Within HSE, LaPrCr2O8 (space group I-4m2) (remark: 4f levels left out) is found to have a theoretical min. direct gap of 2.22 eV.
Experiment gives AgBiS2 (alloy, Fm-3m) a band gap of 0.79 eV (photothermal deflection spectroscopy). Within HSE, silver bismuth disulfide (space group R-3m, #166) is found to have a theoretical min. direct gap of 2.68 eV, a theoretical band gap with SOC of 1.31 eV and a theoretical minimum direct band gap with spin-orbit coupling of 2.25 eV.